Calculated properties

Formula  Space group  System  Theory  Remark  Result  experiment
Zr₂CN  P4/nmm  neutral V_N, 32 atoms per supercell, pure elements as reference  DFT-PBEsol  -  formation energy E_f 3.6 eV  -
WMoSe4  Pmma  sheet, 1 layer  HSE06@PBE  -  conduction band minimum below the vacuum level 3.3 eV  -
ThPd₂H₂ (112̄0)  P6/mmm  4.6 Å thick  DFT (r2SCAN)  -  slab thickness d between the centres of the outermost atoms 3.096 Å; shortest interatomic distance 1.816 Å  -
TiVO₄ (100)  I4̄m2  3.8 Å thick  DFT (r2SCAN)  -  max. atomic spin moment ms 0.684 μB  -
Nb₂WVO₈  P2/m  -  vdW-DF-cx  -  electronic DOS in a window of about ±0.4 eV centered on the Fermi energy 0.488 states/eV per atom; spin polarization ratio near the Fermi energy 26.03 %; max. atomic spin moment ms 1.343 μB  -
MnTe  P63/mmc  -  DFT (LDA)  -  average volume per atom 17 Å³ per atom  MnTe (Fm-3m): volume = 26.73 Å³/atom (diffraction)
NiO  R-3m  -  RPBE  -  max. atomic spin moment ms 1.399 μB  ordered moment = 1.8 μB (NaCl type, rhombohedrally distorted, for Ni)
Mg₃ZnGe₂Si₂N₈  P1  -  DFT (r2SCAN)  -  theoretical bandgap energy 3.7 eV  -
In2AlP3  I-4m2  (100) surface, 6.1 Å film  DFT-PBEsol  -  conduction band minimum below the vacuum level 4.9 eV  -
rhombohedral moly disulfide  -  freestanding sheet, 3 ML  HSE06@PBE  doubtful: the step to a band edge, which was taken from another method's bands, may not hold here  conduction band minimum below the vacuum level 3.9 eV  MoS2 (P63/mmc): electron affinity = 4 eV
PdAuSn₂ (112̄0)  P3̄m1  8.3 Å thick  DFT-PBEsol  -  ⟨dNN⟩ 2.700 Å; slab thickness d between the centres of the outermost atoms 6.206 Å; shortest interatomic distance 2.638 Å  -
ordered Hf₀.₅Zr₀.₅O₂ (010)  Cmmm  6.9 Å thick  DFT-PBE  -  conduction band minimum below the vacuum level 3.8 eV  -
HfZrGe₂O₈  I4̄  neutral V_Ge (site 1 of 2), supercell of 24 atoms  DFT-PBE  -  net spin magnetisation per cell 4 μB; max. atomic spin moment ms 0.795 μB  -
pyrite-type NiAs2  Pa-3  neutral Ni vacancy, 24-atom cell  DFT-PBE  -  avg. 1NN radial relaxation around the defect (+ outward, − inward) -0.033 Å; greatest distance moved by any host atom 0.076 Å  -
Pb2ZrNbO6  Fm-3m  -  DFT (r2SCAN)  -  enthalpy of formation -2.5 eV per atom  -
zirconium silicon sulfide  P4/nmm  neutral Bᵢ, 24 atoms per supercell, pure elements as reference  DFT-PBEsol  doubtful: it includes the strain energy of another functional's geometry  formation energy E_f 3.3 eV  -
AlGa₃Te₂Se₂  Cm  -  PBE+D4  doubtful: it includes the strain energy of another functional's geometry  enthalpy of formation -0.4 eV per atom  -
MnZnS2  P4/mmm  (110) surface, 9.8 Å film  DFT (r2SCAN)  -  electronic DOS in a window of about ±0.2 eV centered on the Fermi energy 0.217 states/eV per atom; spin polarization ratio near the Fermi energy 29.68 %; max. atomic spin moment ms 4.182 μB  -
dipotassium monoxide  P3̄  -  DFT-PBE  -  K0 22 GPa  -
GeSi₂ (010)  Imma  H-passivated thin film, t = 11.7 Å  DFT-PBE  -  conduction band minimum below the vacuum level 3.5 eV  -
TiIn₃O₆  R3  -  RPBE  doubtful: it includes the strain energy of another functional's geometry  enthalpy of formation -1.7 eV per atom  -
Li₂CuW₂O₈  P1̄  -  PBE0  doubtful  theoretical largest energy gap near the Fermi level 4.069 eV  -
ordered W₀.₈Mo₀.₂  C2/m  -  DFT-PBEsol  -  average volume per atom 16 Å³ per atom  -
YScIn₂N₄ (112̄0)  R3̄m  8.3 Å thick  DFT (LDA)  doubtful: it includes the strain energy of another functional's geometry  surface energy σ 2.2 J/m2  -